DFT (PBEsol) predicts that anhydrite (calcium sulphate) (-4.5% (010) biaxial strain) has a computed Eg of 6.4 eV.

HSE06@PBE predicts that a sheet of Zr4SSe7 (+3% biaxial strain in its plane) has a computed Eg of 1.8 eV.

DFT (PBEsol) gives ordered Zr₀.₅Ti₀.₅H₂ (C2/m) ((001)-plane biaxial strain: -3%, cell clamped out of plane) a computed Eg of 0.0 eV.

GW (G0W0 from PBE) predicts that hexagonal boron nitride (-2% strain applied along the [11̄00] axis) has a computed Eg of 5.1 eV. In experiments on unstrained BN (hexagonal (h-BN), P63/mmc), the band gap is 5.8 eV (reflection).

DFT-LDA predicts that CuMn2AsSe4 (Cm) (+2% biaxial strain in the (001) plane) has a computed Eg of 0.2 eV.

HSE06 hybrid DFT predicts that ordered Ge₀.₅Si₀.₅O₂ (P6̄m2) has a computed Eg of 6.2 eV.

GW (G0W0 from PBE) gives GaAlBN3 (P3m1) (at 6 GPa) a computed Eg of 4.8 eV.

GW (G0W0 from LDA) gives marcasite-type osmium diantimonide a computed Eg of 0.7 eV. When it is measured, the band gap is 0.21 eV (powder, 298 K, diffuse reflectance).

PBEsol0 predicts that tin(II) fluoride (P4₁2₁2) (+1% (110) biaxial strain) has a computed Eg of 4.9 eV.

PW91 gives silicon dioxide (C2/c) (-0.75% strain applied along the [100] axis) a computed Eg of 5.9 eV. In experiments on unstrained SiO2 (phase not stated), the band gap is 9.0 eV (300 K).

DFT (PBE) predicts that berlinite aluminium phosphate (P3₂21) (under 5 GPa pressure) has a computed Eg of 5.9 eV. Experiment gives AlPO4 (phase not stated) at ambient pressure an optical gap of 8.1 eV.

LAK predicts that PtPb3Se3Te (P4/mmm) has a computed Eg of 0.0 eV.